Simulation summary

* GaB2P2Sb in P3m1, at 5 GPa: SevenNet-l3i5 (machine-learned potential) atomic volume 15.6 Å3/atom
* NbRu3TaTi in P3m1: SOGGA atomic volume 14.9 Å3/atom
* ordered HgTe0.75Se0.25 in P-43m: Stillinger-Weber (force field) atomic volume 32.2 Å3/atom
* Hf6Sc2In in Immm: MACE-MPA-0 (machine-learned potential) atomic volume 22.3 Å3/atom
* AlB2-type ScB2 in P6/mmm: HSE03 atomic volume 10.0 Å3/atom; vs measured: volume = 10.08 Å³/atom (diffraction)
* Ti2MnRu in Fm-3m: GGA-PBEsol atomic volume 13.5 Å3/atom
* SnTaAsO6 in P312: LDA+U atomic volume 11.6 Å3/atom
* CoLaO6Po in P312: GGA-PBEsol atomic volume 13.5 Å3/atom
* GeO4W in I4_1md: PET-OMAD-S (machine-learned potential) atomic volume 10.7 Å3/atom
* ordered SrBr1.75Cl0.25 in Pm: PET-OMAD-S+D3(BJ) (machine-learned potential) atomic volume 31.5 Å3/atom
* O4SiTi in Cmmm: r²SCAN atomic volume 9.1 Å3/atom
* Mg2S3Zn in Cc: GGA-PBEsol atomic volume 21.4 Å3/atom
* GaO8V2Y in I-4: r2SCAN+D3(BJ)-ATM atomic volume 10.7 Å3/atom
* Al2Mn7 in P-3m1: GGA-PBEsol (remark: doubtful) atomic volume 11.1 Å3/atom
* CuLaN in P4_2/mmc: GGA-PBEsol atomic volume 16.7 Å3/atom
* At4AuIn in I-4: GGA-PBEsol atomic volume 41.5 Å3/atom